{"formula": "IrNb", "sg": "P4/mmm", "xc": "DFT (r2SCAN)", "a-axis length [angstrom]": 2.862, "length of lattice vector c [angstrom]": 3.868, "ρ_calc [g/cm3]": 14.95, "average nearest-neighbour interatomic distance [angstrom]": 2.799, "min. internuclear distance [angstrom]": 2.799, "observed": "a = 2.85, c = 3.861 Å (diffraction), density 15.2 g/cm³ (L1_0)"}
{"formula": "RuV2", "sg": "P-3m1", "case": "(10-10) face, 10.9 Å film", "xc": "hybrid DFT (HSE06)", "electron work function [eV]": 4.2}
{"formula": "strontium dialuminate", "sg": "C2/c", "case": "Nb_Sr defect, 1 in 4", "xc": "r²SCAN+rVV10", "net magnetic moment of the simulation cell (spin only) [μ_B]": 3, "maximum local spin moment [μ_B]": 1.769}
{"formula": "TeSeO4", "sg": "Pmc21", "xc": "rev-vdW-DF2", "conduction-band effective mass [m_0]": 0.88}
{"formula": "Ir7Al", "sg": "Fm-3m", "case": "neutral Al vacancy, 32-atom cell, Al-rich", "xc": "DFT (PBEsol)", "remark": "doubtful", "formation energy [eV]": 3.4}
{"formula": "AuCu8Ni2", "sg": "C2/m", "case": "(001) face, 5.5 Å film", "xc": "r²SCAN+rVV10", "electron work function [eV]": 4.6}
{"formula": "AlAs2Ga6P5", "sg": "Cm", "case": "neutral Vac_As defect (site 2 of 2), 42-atom cell, from the pure elements", "xc": "r²SCAN+D3(BJ)-ATM", "formation energy [eV]": 3.8}
{"formula": "Cd2Hf2Pt3", "sg": "Cm", "xc": "PET-MAD-S 1.6 (machine-learned potential)", "mean atomic volume [A^3/atom]": 19}
{"formula": "NiPt3S8", "sg": "R-3m", "xc": "rev-vdW-DF2", "remark": "doubtful: the gap is so narrow that the bands may be crossed or inverted", "calculated energy gap [eV]": 0.1}
{"formula": "C3Ta2Ti2", "sg": "C2/m", "xc": "r²SCAN+SOC", "mean atomic volume [A^3/atom]": 12}
{"formula": "In3Se", "sg": "R-3m", "case": "(10-10) face, 3.4 Å film", "xc": "hybrid DFT (HSE06)", "remark": "doubtful", "electronic DOS in a window of about ±0.2 eV centered on the Fermi energy [states/eV per atom]": 0.300}
{"formula": "TaWMo2", "sg": "Imm2", "case": "neutral N interstitial, 36-atom cell, from the pure elements", "xc": "DFT (r2SCAN)", "formation energy [eV]": -0.1}
{"formula": "Si2TaZr2", "sg": "P4/mbm", "case": "(100) face, 10.2 Å film", "xc": "r²SCAN+SOC", "electron work function [eV]": 3.7}
{"formula": "CdCl2", "sg": "R-3m", "case": "sheet, 1 layer", "xc": "HSE06@PBE", "EA [eV]": 3.6}
{"formula": "Ag3AuSb4Sn4", "sg": "P-43m", "xc": "AM05", "isotropic aggregate VS [km s⁻¹]": 0.722, "Debye characteristic temperature from elastic data [K]": 83.47}
{"formula": "HfNi6Sn", "sg": "P4/mmm", "xc": "DFT (r2SCAN)", "a-axis length [angstrom]": 3.697, "length of lattice vector c [angstrom]": 7.353}
{"formula": "Ba2BiO6Sc", "sg": "Fm-3m", "case": "Hf_Bi defect, 1 in 4", "xc": "SevenNet-0 (machine-learned potential)", "energy of substitution [eV]": -7.1}
{"formula": "AgBr6Pd", "sg": "C2/m", "xc": "DFT (LDA)", "mean atomic volume [A^3/atom]": 25}
{"formula": "GeLaPPd", "sg": "P4/nmm", "case": "neutral Vac_P defect, 32-atom cell, from the pure elements", "xc": "DFT (PBEsol)", "formation energy [eV]": 1.4}
{"formula": "MoNb2Ni", "sg": "P4/mmm", "case": "Ti_Nb defect, 1 in 16", "xc": "r²SCAN+SOC", "electronic DOS in a window of about ±0.4 eV centered on the Fermi energy [states/eV per atom]": 0.818}
{"formula": "Co7CrTa4", "sg": "C2", "case": "middle pair", "xc": "hybrid DFT (HSE06)", "remark": "doubtful: it includes the strain energy of another functional's geometry", "pair interaction energy E_int (negative values indicate attraction) [eV]": 10.32}
{"formula": "plutonium", "sg": "Fddd", "case": "(001) face, 10.5 Å film", "xc": "DFT (r2SCAN)", "surface energy [J m⁻²]": 2.5}
{"formula": "CoCu2Ni", "sg": "R3m", "case": "(11-20) face, 6.2 Å film", "xc": "DFT (PBEsol)", "average nearest-neighbour interatomic distance [angstrom]": 2.383, "height difference between the highest and lowest nuclei in the film [angstrom]": 4.926, "min. internuclear distance [angstrom]": 2.290}
{"formula": "AsMnS4", "sg": "C2/m", "xc": "DFT (LDA)", "remark": "doubtful: it includes the strain energy of another functional's geometry", "enthalpy of formation [eV per atom]": -0.4}